Q: What does PBE give for rhombohedral HfZn2GeO6 (space group R3)?
A: The cell volume per atom is 11 Å³ per atom.

Q: What does HSE06@PBE give for the orthorhombic Ta2O5(010) surface (space group Pmmn) (d_slab = 6.5 Å)?
A: The ionization potential is 6.8 eV.

Q: What does PBEsol give for the rhombohedral Mo6W(11-20) surface (space group R-3) (d_slab = 11.7 Å)?
A: The N(E) within ~0.2 eV of E_F is 0.725 states/eV per atom.

Q: What does LDA give for the (100) surface of Ge2SiC (space group Pmn21) (6.2 Å film)?
A: The calculated VBM–CBM gap is 0.0 eV.

Q: What does PET-OMat-S (machine-learned potential) give for Pb substituting for Sr in tetragonal SrHfO3 (space group I4/mcm) (1 in 8)?
A: The substitutional energy is 4.1 eV.

Task: estimate the r2SCAN result for a neutral indium vacancy in monoclinic Al2InSb3 (space group Cm) (calculated in a cell of 30 atoms).
Answer: average displacement of first-nearest-neighbor atoms away from the defect site -0.338 Å and greatest distance moved by any host atom 0.467 Å

Measurements on bulk NbSi2 (P6222) find a band gap of 0 eV (a metal, no gap).
Q: What does PW91 give for the C11b NbSi2(001) surface (space group I4/mmm) (d_slab = 4.1 Å)?
A: The calculated VBM–CBM gap is 0.0 eV.

Q: What does PW91 give for the (100) surface of Pb3S2Se (space group C2/m) (6.4 Å film)?
A: The ionization potential is 4.4 eV.

Q: What does PBE give for the (010) surface plane of lautite (CuAsS) (d_slab = 3.8 Å)?
A: The work function Φ is 5.0 eV.

Q: What does rVV10 give for a freestanding sheet of rhombohedral BiSnSbS4 (space group R3m) (2-layer stack) (remark: doubtful)?
A: The ionization potential is 5.9 eV.

Q: What does PBE+D3(BJ) give for a sheet of WMoSe3Te (space group Pmn21) (1 layer)?
A: The cleaving energy is 0.6 J/m2.

Task: estimate the PET-OMat-S (machine-learned potential) result for a neutral germanium-on-silicon antisite (site 3 of 3) in trigonal Ge4Si3C (space group P3m1) (32-atom supercell, referenced to the pure elements).
Answer: formation energy E_f 0.1 eV

Q: What does PBE give for the neutral hydrogen interstitial in A15 PbNb3 (32-atom simulation cell, Pb-rich chemical potentials)?
A: The formation energy E_f is -0.2 eV.

Task: estimate the PBE result for the monoclinic Au4N3F3(100) surface (space group C2) (d_slab = 13.4 Å).
Answer: average nearest-neighbor distance 2.004 Å, geometric slab thickness excluding atomic radii 13.37 Å and shortest interatomic distance d_min 1.856 Å

Q: What does PBE0@PBE give for the hexagonal La2O2S(11-20) surface (d_slab = 8.1 Å)?
A: The ionization potential is 5.3 eV.

Task: estimate the AM05 result for the hexagonal Cu2InSb(11-20) surface (space group P-6m2) (d_slab = 12.6 Å).
Answer: work function Φ 4.2 eV

Q: What does r2SCAN give for the rhombohedral C(10-11) surface (space group R-3) (slab thickness 3.9 Å, H-passivated)?
A: The z_max − z_min of the non-H nuclei in the slab is 3.088 Å and the d_min (non-H atoms only) is 1.454 Å.

Q: What does PBE give for a neutral oxygen vacancy (next to 2 Al and 1 Ta) in tetragonal TaAlO4 (space group I41md) (calculated in a cell of 36 atoms)?
A: The average displacement of first-nearest-neighbor atoms away from the defect site is 0.238 Å and the greatest distance moved by any host atom is 0.263 Å.

Q: What does PET-OMat-S (machine-learned potential) give for the orthorhombic NbTaN2(010) surface (space group Imm2) (d_slab = 8.6 Å)?
A: The specific surface energy is 2.9 J/m2.

Task: estimate the r2SCAN result for A15 Cr3Si.
Answer: N(E) within ~0.4 eV of E_F 0.672 states/eV per atom

Q: What does PBE give for monoclinic Pb3Sn3Ge6Si8 (space group Pm)?
A: The cell volume per atom is 27 Å³ per atom.

Q: What does PBE give for CoCu (space group P-3m1)?
A: The lattice parameter a is 2.516 Å, the unit cell dimension c is 8.316 Å, the density is 8.925 g/cm³, the average nearest-neighbor distance is 2.466 Å and the shortest interatomic distance d_min is 2.416 Å.

Task: estimate the PBEsol result for a neutral fluorine vacancy (site 1 of 3) in tetragonal Mg2KRbF6 (space group P4/mmm) (calculated in a cell of 30 atoms).
Answer: net magnetic moment of the simulation cell (spin only) 1 μ_B and largest atomic spin magnetic moment 0.041 μ_B

Task: estimate the vdW-DF2 result for monoclinic SrSO3 (space group P21/m).
Answer: calculated direct band gap 4.354 eV